DFT results

YCuSi [P4/nmm, No. 129], 3 GPa by TM → average volume per atom 17.4 Å³ per atom; vs expt.: YCuSi (P63/mmc) at ambient pressure: volume 18.49 Å³/atom (diffraction)
ordered PdGe$_{0.5}$Si$_{0.5}$ [P2$_{1}$, No. 4] by r²SCAN → mean distance between the palladium site and the 13 closest atoms 2.911 Å